Li$_{2}$PdH$_{4}$(101) surface [I4/mmm], film thickness 14.7 Å | HSE06 hybrid DFT | calculated minimum vertical band gap 3.032 eV
Zn$_{5}$S$_{2}$Te$_{3}$(11$\bar{2}$0) surface [R3m], film thickness 8.2 Å | PBE0 | calculated minimum vertical band gap 3.489 eV
Al$_{3}$PAs$_{2}$(11$\bar{2}$0) surface [P3m1], film thickness 4.0 Å | r²SCAN+D3(BJ) | calculated minimum vertical band gap 2.574 eV
Ga$_{5}$P$_{2}$As$_{3}$(11$\bar{2}$0) surface [R3m], film thickness 7.9 Å | DFT (PBE) | calculated minimum vertical band gap 1.607 eV; vs measured: bulk GaAs0.6P0.4 (alloy, F-43m): band gap = 1.91 eV (300 K)
hexagonal LiO(11$\bar{2}$0) surface [P6$_{3}$/mmc], film thickness 6.3 Å | HSE06@PBE | calculated minimum vertical band gap 4.531 eV; vs measured: bulk LiO (P63/mmc): optical gap = 3.0 eV (powder, 295 K, UV/Vis diffuse reflectance)
GaAl$_{2}$PAs$_{2}$(010) surface [Imm2], film thickness 18.0 Å | HSE06@PBE | calculated minimum vertical band gap 2.298 eV
LiBiO$_{3}$ [R$\bar{3}$c] | HSE06@PBE | calculated minimum vertical band gap 1.713 eV; vs measured: LiBiO3 (Pccn): optical gap = 1.7 eV (diffuse reflectance)
orthorhombic Ca$_{2}$Ge | r2SCAN meta-GGA | calculated minimum vertical band gap 0.597 eV
H$_{2}$P$_{2}$ZrO$_{6}$ [P$\bar{3}$m1], ultrathin sheet, number of layers: 1 | PBE+D3(BJ) | calculated minimum vertical band gap 4.331 eV
Mg3ZnSe4 [R-3m] | DFT (PBEsol) | calculated minimum vertical band gap 1.230 eV
norsethite BaMgC$_{2}$O$_{6}$(11$\bar{2}$0) surface [R$\bar{3}$m], film thickness 10.1 Å | r2SCAN meta-GGA | calculated minimum vertical band gap 4.498 eV
rock-salt PbTe [Fm-3m], (110) surface, 11.6 Å film | PBE0@PBE | calculated minimum vertical band gap 1.458 eV; vs measured: bulk PbTe (rocksalt, Fm-3m): smallest direct gap = 0.32 eV (300 K)
SnGe(110) surface [F$\bar{4}$3m], 6.6 Å film with H-terminated surfaces | DFT (PBE) | calculated minimum vertical band gap 0.958 eV
CdMgS$_{2}$(11$\bar{2}$0) surface [P3m1], film thickness 6.1 Å | HSE06@PBE | calculated minimum vertical band gap 3.566 eV
β-Ag2Te [P21/c], (010) surface, 8.8 Å film | r2SCAN meta-GGA (remark: doubtful: the gap is so narrow that the bands may be crossed or inverted) | calculated minimum vertical band gap 0.409 eV
LuNbO$_{4}$(110) surface [I4$_{1}$/amd], film thickness 10.1 Å | DFT (PBEsol) | calculated minimum vertical band gap 3.717 eV
H4NBr [P-43m] | PBE+D3(BJ) | calculated minimum vertical band gap 4.271 eV
Ge$_{5}$Si(11$\bar{2}$0) surface [P3m1], 6.0 Å film with H-terminated surfaces | DFT (PBEsol) | calculated minimum vertical band gap 1.433 eV
GaAlSb2 [R3m], (11-20) surface, 4.3 Å film | DFT (PBEsol) | calculated minimum vertical band gap 1.331 eV
chalcopyrite AgGaS2 [I-42d], (110) surface, 8.0 Å film | PBE0@PBE | calculated minimum vertical band gap 3.693 eV; vs measured: bulk AgGaS2 (I-42d): band gap = 2.73 eV (direct)
monoclinic NaOH | HSE06@PBE | calculated minimum vertical band gap 4.843 eV
Pb3S2Se [C2/m], (100) surface, 12.9 Å film | DFT (PBE) | calculated minimum vertical band gap 1.036 eV
t-HfO$_{2}$(100) surface, film thickness 19.7 Å | HSE06@PBE | calculated minimum vertical band gap 5.526 eV; vs measured: bulk HfO2 (phase not stated): smallest direct gap = 5.9 eV
CaHfO$_{2}$Te(100) surface [I4mm], film thickness 7.6 Å | HSEsol | calculated minimum vertical band gap 1.898 eV
Mo2SSe3 [C2/m] | r²SCAN+rVV10 | calculated minimum vertical band gap 1.366 eV
Bi3SbSe3Te3 [Cm] | HSE06 hybrid DFT | calculated minimum vertical band gap 0.542 eV
ScInN$_{2}$(11$\bar{2}$0) surface [P3m1], film thickness 8.9 Å | r²SCAN+D3(BJ)-ATM | calculated minimum vertical band gap 1.642 eV
rhombohedral NaNbO$_{3}$(11$\bar{2}$0) surface [R3c], film thickness 8.2 Å | r2SCAN meta-GGA | calculated minimum vertical band gap 3.394 eV; vs measured: bulk NaNbO3 (Pbcm): smallest direct gap = 4.45 eV (295 K, spectroscopic ellipsometry)
Si$_{2}$N$_{2}$O, thin (010)-oriented layer, around 8 Å in thickness | PBE+D3 | calculated minimum vertical band gap 3.119 eV
GaAlO$_{3}$ [R3m], ultrathin sheet, number of layers: 1 | rev-vdW-DF2 | calculated minimum vertical band gap 2.220 eV; vs measured: GaAlO3 (alloy, R-3c): band gap = 6.45 eV (film, XPS energy-loss onset)
SnSb$_{2}$Te$_{4}$ [R$\bar{3}$m] | DFT-LDA (remark: doubtful: the gap is so narrow that the bands may be crossed or inverted) | calculated minimum vertical band gap 0.077 eV
In$_{5}$P$_{2}$As$_{3}$(11$\bar{2}$0) surface [R3m], film thickness 6.4 Å | DFT-LDA | calculated minimum vertical band gap 0.726 eV; vs measured: In5P2As3 (alloy, F-43m): band gap = 0.79 eV (film, 77 K, photoluminescence)